Simulation summary

Within MACE-MPA-0 (machine-learned potential), Ti7Cu3Al4 (space group P4mm) (-1% biaxial strain in the (001) plane) is found to have an atomic volume of 15.3 Å3/atom.
Within vdW-DF-cx, orthorhombic ordered Cd0.5Zn0.5As2 (space group F222) is found to have a theoretical electronic band gap of 0.37 eV.
Within rev-vdW-DF2, monoclinic HfPtS4 (space group P2/m) is found to have a lowest ω_opt(Γ) (< 0 if imaginary) of -76.25 cm^-1.
BaAl2TiO6 (space group I-42m) was studied in PBEsol+U, where its atomic volume equals 10.6 Å3/atom.
Within PBE+D3(BJ), CuPt-ordered In2PAs (space group R3m) (-0.5% uniaxial strain along [0001]) (remark: without LO-TO splitting) is found to have a maximum zone-center phonon frequency (no LO-TO splitting) of 305 cm^-1.
When Cr2S4Zn (Fd-3m) is measured, the saturation moment per atom is 0.8571 μB (single crystal, in a saturating field, 1.5 K, pulsed-field magnetisation). spinel Cr2S4Zn was studied in r²SCAN, where its magnetic moment per atom equals 0.86 μB/atom.
Measurements on unstrained Zn3In2S6 (P3m1) find a band gap of 2.8 eV (optical absorption). Zn3In2S6 (space group P3m1) (+1.5% uniaxial strain along [1-100]) was studied in HSE, where its theoretical minimum direct energy gap equals 0.835 eV.
Within GGA-PBE, orthorhombic Al9Mn3Nd2 (space group Cmcm) is found to have an atomic volume of 17.6 Å3/atom.
As measured, PbZrO3 (Pbam) has a volume of 14.27 Å³/atom (100 K, diffraction). cubic PbZrO3 (space group Pm-3m) was studied in LDA, where its atomic volume equals 13.9 Å3/atom.
Within GGA-PBEsol, cubic MnN2O6 (space group Pa-3) (+1% uniaxial strain along [111]) is found to have a magnetic moment per atom of 0.56 μB/atom.
monoclinic ordered IrNiSi0.5Ge1.5 (space group Pm) (+1% biaxial strain in the (001) plane) was studied in GGA-PBE, where its near-Fermi-level density of states (DOS, window half-width ≈ 0.2 eV) equals 0.315 states/eV per atom.
LuPd4P2 (space group P42/mnm) was studied in GGA-PBEsol, where its ρ equals 10.21 g cm⁻³, its average nearest-neighbor distance equals 2.452 angstrom, its unit-cell edge length a equals 7.765 angstrom, its cell length c equals 3.573 angstrom and its average distance from the Pd site to its 9 nearest neighbors equals 2.698 angstrom.
trigonal SeTeW (space group P-3m1) (-1% biaxial strain in the (0001) plane) was studied in r2SCAN+D3(BJ) (remark: without LO-TO splitting), where its maximum zone-center phonon frequency (no LO-TO splitting) equals 288 cm^-1.
orthorhombic AlN3ScY (space group Amm2) was studied in GGA-PBE (remark: doubtful: it includes the strain energy of another functional's geometry), where its ΔE_f equals -1.37 eV/atom.
LaOs4Sb12 (space group Im-3) (at 2 GPa) was studied in GGA-PBE (remark: doubtful), where its near-Fermi-level density of states (DOS, window half-width ≈ 0.4 eV) equals 0.320 states/eV per atom.
In experiments on OZn (P63mc), the volume is 11.90 Å³/atom (293 K, diffraction). OZn was studied in SevenNet-0 (machine-learned potential), where its atomic volume equals 12.4 Å3/atom.
Within MACE-MPA-0 (machine-learned potential), trigonal ordered HgSe0.5Te0.5 (space group P3m1) is found to have a Voigt–Reuss–Hill shear modulus of 13.11 GPa, an aggregate Young's modulus Y (VRH) of 35.18 GPa, a C11 of 57.78 GPa, a C12 of 33.13 GPa, a C13 of 23.54 GPa and a C33 of 58.12 GPa.
Within GGA-PBE, cubic F2Hg (remark: doubtful) is found to have a theoretical electronic band gap of 0.83 eV.
In experiments on unstrained Fe (Im-3m), the band gap is 0 eV (a metal, no gap). Fe (space group Im-3m) (-1.6% biaxial strain in the (001) plane) was studied in GGA-PBEsol, where its theoretical electronic band gap equals 0.00 eV.
monoclinic CNb2O2Ta (space group Cm) (+1.5% uniaxial strain along [010]) was studied in TPSS, where its atomic volume equals 11.5 Å3/atom.
HfSSe (space group P-3m1) was studied in r2SCAN+rVV10 (remark: without LO-TO splitting), where its maximum zone-center phonon frequency (no LO-TO splitting) equals 322 cm^-1.
monoclinic ordered In0.5Al0.5N (space group Cm) was studied in GGA-PBEsol, where its ΔE_f equals -0.65 eV/atom.
Within GFN1-xTB (tight binding), trigonal ordered In0.5Ga0.5P0.5As0.5 (space group P3m1) (at 4 GPa) (remark: without LO-TO splitting) is found to have a maximum zone-center phonon frequency (no LO-TO splitting) of 348 cm^-1.
Within PW91, monoclinic O2Zr (space group P2_1/c) (remark: doubtful: it includes the strain energy of another functional's geometry) is found to have an energy relative to the fluorite phase of -66.91 meV atom⁻¹.
Experiment gives unstrained Au (P63/mmc) a volume of 17.77 Å³/atom (diffraction). 2H-Au (+0.5% biaxial strain in the (11-20) plane) was studied in optB88-vdW, where its atomic volume equals 18.5 Å3/atom.
CuAu-ordered Al0.5Ga0.5As (-3% biaxial strain in the (110) plane) was studied in GGA-PBE, where its out-of-plane strain ε_⊥ for the (110) orientation equals 2.624 %.
monoclinic BrF5Li6 (space group P2/m) (at 2 GPa) was studied in HSE06@PBE, where its theoretical electronic band gap equals 4.48 eV.
orthorhombic ordered Ga0.2In0.8P (space group Imm2) (at 0.5 GPa) was studied in MACE-MPA-0 (machine-learned potential), where its atomic volume equals 25.3 Å3/atom.
Within LDA, trigonal BiGaLi2O4 (space group P-3m1) (remark: without LO-TO splitting) is found to have a maximum zone-center phonon frequency (no LO-TO splitting) of 930 cm^-1.
Within r²SCAN, monoclinic Mo7Ti (space group P2/m) is found to have an atomic volume of 15.7 Å3/atom.
Al2TaNbS8 (space group C2) (+1.5% biaxial strain in the (001) plane) was studied in HSE06@PBE, where its theoretical electronic band gap equals 2.66 eV.
CsK2CrF6 (space group Fm-3m) was studied in PBE+U, where its magnetic moment per atom equals 0.30 μB/atom.